DFT results

## Al4TeSe2S in #156
PBE+D3(BJ) results
mean atomic volume: 25 Å³ per atom

## cubic barium fluoride in #225
PBEsol results
mean atomic volume: 20 Å³ per atom
experiment: volume = 19.86 Å³/atom (diffraction)

## silver sulfide iodide (Ag3SI) in #146
PBEsol results
mean atomic volume: 22 Å³ per atom
experiment: volume = 23.27 Å³/atom (diffraction)

## CdY2Se4 in #227, at 1.5 GPa
SevenNet-l3i5 (machine-learned potential) results
mean atomic volume: 29 Å³ per atom

## NiFeMn in #156
SevenNet-0 (machine-learned potential) results
mean atomic volume: 11 Å³ per atom

## cubic rubidium germanium bromide in #221
SevenNet-0 (machine-learned potential) results
mean atomic volume: 34 Å³ per atom
experiment: RbGeBr3 (Pna21): volume = 34.80 Å³/atom (diffraction)

## AlGa2P2Sb in #44
r2SCAN results
mean atomic volume: 23 Å³ per atom

## GeSiCSn in #25, at 16 GPa
PBEsol results
mean atomic volume: 16 Å³ per atom

## rock salt lead(II) telluride, -0.75% uniaxial strain along [111]
PBE results
mean atomic volume: 35 Å³ per atom
experiment: unstrained PbTe (Fm-3m): volume = 33.36 Å³/atom (120 K, diffraction)

## MoZrS4 in #187, +1% biaxial strain in the (0001) plane
rev-vdW-DF2 results
mean atomic volume: 20 Å³ per atom

## GeSi2O6 in #5, +2.4% biaxial strain in the (010) plane
PBE results
mean atomic volume: 14 Å³ per atom

## Na5SbF2 in #123, at 12 GPa
PBE+D3(BJ) results
mean atomic volume: 16 Å³ per atom

## Al2YBN4 in #6
PET-OMat-S (machine-learned potential) results
mean atomic volume: 12 Å³ per atom

## Ba3WS6 in Fm-3m
r2SCAN results
mean atomic volume: 29 Å³ per atom

## PtSnS4 in #164, +1% biaxial strain in the (0001) plane
PET-OMAD-S+D3(BJ) (machine-learned potential) results
remark: doubtful: it relaxed to a cell whose proportions differ from the given one's by over 8%
mean atomic volume: 18 Å³ per atom

## SnGeSi2O8 in Cmmm, at 15 GPa
MACE-MPA-0 (machine-learned potential) results
mean atomic volume: 9 Å³ per atom

## rock-salt ZnO in Fm-3m
CHGNet 0.3.0 (machine-learned potential) results
mean atomic volume: 10 Å³ per atom
experiment: ZnO (P63mc): volume = 11.90 Å³/atom (298 K, diffraction)

## TaW2MoS8 in P3m1
PBE+D3(BJ) results
mean atomic volume: 18 Å³ per atom

## PtCo3Fe4 in #123
PBE results
mean atomic volume: 12 Å³ per atom

## Sn4Ge9Si3 in P3m1
PBEsol results
mean atomic volume: 25 Å³ per atom

## MoNbO5 in #38, -1.2% biaxial strain in the (001) plane
PBEsol results
mean atomic volume: 13 Å³ per atom

## Al3BiO6 in #6
PBEsol results
mean atomic volume: 14 Å³ per atom

## ordered Ge1.5Si1.5N4 in #146, -2.4% biaxial strain in the (0001) plane
PET-OMAD-S (machine-learned potential) results
mean atomic volume: 10 Å³ per atom

## indium niobate (InNbO4) in #65, +2% biaxial strain in the (001) plane
PBEsol results
mean atomic volume: 13 Å³ per atom
experiment: unstrained InNbO4 (P2/c): volume = 11.96 Å³/atom (diffraction)

## AlTiSc2O6 in #123
PBE results
mean atomic volume: 11 Å³ per atom

## NiLaB2 in #76
PBE results
mean atomic volume: 15 Å³ per atom

## MoSnSe4 in #156
vdW-DF-C09 results
mean atomic volume: 23 Å³ per atom

## ordered Hf0.5Zr0.5O2 in #59
SevenNet-0+D3(BJ) (machine-learned potential) results
mean atomic volume: 11 Å³ per atom

## AlB2N3 in #8
PET-OMAD-S (machine-learned potential) results
mean atomic volume: 9 Å³ per atom

## Cr22MoC6 in #225
PBE results
mean atomic volume: 10 Å³ per atom

## Mo2ZnCdO8 in #3
PBEsol results
mean atomic volume: 12 Å³ per atom

## AlIn2P3 in #119
MACE-MPA-0 (machine-learned potential) results
mean atomic volume: 24 Å³ per atom